Calculated properties

formula & space group & functional & result & lab value \\
\hline
beta-GaO(OH) & - & optB86b-vdW & formation energy -1.6 eV atom⁻¹ & GaO(OH) (Pnma): formation enthalpy -705.1 kJ/mol (powder, from solubility measurements and heat-capacity entropy) \\
CsHg4Cl5 & Cm & r2SCAN+rVV10 & magnetic moment per atom 0.0 μB/atom & - \\